Simulation summary

compound	space group	system	experiment	functional	computed band-gap energy [eV]
rhombohedral aluminum fluoride	-	+3% biaxial strain in the (0001) plane	unstrained AlF3 (R-3c): band gap 11.0 eV (approximate value)	PBE0@PBE	10.8
niobium vanadium iron antimonide (Nb3VFe4Sb4)	P-43m	-	-	DFT (LDA)	0.3
titanium difluoride	Fm-3m	-	-	PW91	0.4
Ga	Cmce	-	band gap 0 eV (a metal, no gap)	DFT (PBE)	0.0
ordered Sr0.5Ca0.5Cd2P2	C2/m	-	-	HSE06@PBE	1.6
zinc-blende ZnSe	F-43m	-	band gap 2.67 eV (zincblende)	hybrid DFT (HSE06)	2.5
YBi2O4Cl	P4/mmm	-	band gap 2.5 eV (powder, diffuse reflectance)	revTPSS	1.4
MgCNi3	Pm-3m	-3% biaxial strain in the (001) plane	unstrained MgCNi3 (Pm-3m): band gap 0 eV (a metal, no gap)	DFT (PBEsol)	0.0
B3 aluminum phosphide	-	-	band gap 2.45 eV (300 K)	DFT (r2SCAN)	1.9
antifluorite sodium selenide	-	-1.5% uniaxial strain along [001]	-	GW (G0W0 from PBE)	3.6
chalcopyrite zinc silicon arsenide	-	on the lattice of ZnGeAs2	unstrained ZnSiAs2 (chalcopyrite, I-42d): band gap 1.74 eV (298 K, pseudodirect)	DFT (PBE)	0.5
Rb2PtSe2	Immm	-	-	HSE06@PBE	2.0